Rh₃Zn₂Sb in P3̄m1 / PBEsol / bulk modulus 193 GPa
TiNiCuAl in F4̄3m, -1% biaxial strain parallel to (001) / HSE06 (remark: without LO-TO splitting) / ω_max(Γ) 319 cm⁻¹
Ca3Al2As4 in C2/c / PET-MAD-S 1.6 (machine-learned potential) (remark: without LO-TO splitting) / ω_max(Γ) 369 cm⁻¹
SrFeF6 in R-3 / AM05 (remark: doubtful: the average over energy may be far from the value at the Fermi level itself, and can even change the other way) / near-Fermi-level density of states (DOS, window half-width ≈ 0.2 eV) 0.978 states/eV per atom
ZrS₂ in P6₃mc / r2SCAN+D3(BJ) / theoretical bandgap energy 1.29 eV; vs experiment: ZrS2 (P-3m1): band gap 1.82 eV
BaCaTe₂ in P4/mmm, same cell size and shape as SrCaTe₂ / HSE06 / theoretical bandgap energy 2.06 eV
Al4P3Sb in Amm2 / PBEsol (remark: without LO-TO splitting) / ω_max(Γ) 427 cm⁻¹
TiO₂-II in Pbcn / HSE06 / length of lattice vector a 4.532 Å / unit cell dimension b 5.488 Å / lattice parameter c 4.878 Å / density 4.373 g/cm^3 / average nearest-neighbor distance ⟨d_NN⟩ 1.865 Å; vs experiment: a = 4.531, b = 5.501, c = 4.906 Å (powder, on the paper's own axes), density 4.37 g/cm³ (srilankite)